First-principles data

With DFT (r2SCAN), we obtain for GdLaRu4Si4 [Cmmm] (+1% biaxial strain in the (010) plane) a magnetic moment of 0.72 μB per atom. Calculations on AlGaN2 [P3m1, no. 156] with GW (G0W0@PBE) yield a computed energy gap of 4.04 eV. With DFT (PBEsol), we obtain for wurtzite InN [P63mc, no. 186] (-0.5% biaxial strain in the (11-20) plane) an average volume per atom of 15.4 Å^3/atom. In the lab, unstrained InN (P63mc) shows a volume of 15.39 Å³/atom (diffraction). Calculations on Sr3HfZr2O9 [P4/mmm] with DFT (PBE) yield a mass density of 5.891 g/cm³, an average nearest-neighbor distance ⟨dNN⟩ of 2.249 Å, a lattice constant a of 4.162 Å, a length of lattice vector c of 12.49 Å and a mean distance between the strontium site and the 12 closest atoms of 2.944 Å. With PET-MAD-S 1.6 (machine-learned potential), we obtain for HfN [P63/mmc, no. 194] (-3% biaxial strain in the (0001) plane) a softest optical mode frequency at q = 0 (negative if unstable) of 145.8 cm⁻¹. With PBE0@PBE, we obtain for Ge3O6S [Cmcm, no. 63] (at 1 GPa) a computed energy gap of 4.69 eV. With DFT (PBEsol), we obtain for O2Ti [P42/mnm, no. 136] (on the lattice of SnO2) a bulk elastic modulus of 88 GPa. As measured, O2Ti (rutile, P42/mnm) has a bulk modulus of 203 GPa (isothermal, pressure derivative assumed 4, static compression). Calculations on Ga3InS4 [P3m1, no. 156] with r²SCAN+D3(BJ) yield an average volume per atom of 22.6 Å^3/atom. With DFT (PBEsol), we obtain for Nb2O6Pb [R3, no. 146] a computed min. direct gap of 2.734 eV. With PBE+U, we obtain for MnO6Sr2V [C2/m, no. 12] a magnetic moment of 0.00 μB per atom. With DFT (PBEsol), we obtain for a sheet of Te2W an average in-plane Young's modulus of the sheet of 97.76 N/m. Calculations on Sn7Zn5 [I4mm, no. 107] with PET-MAD-S 1.6 (machine-learned potential) yield a softest optical mode frequency at q = 0 (negative if unstable) of 14.67 cm⁻¹.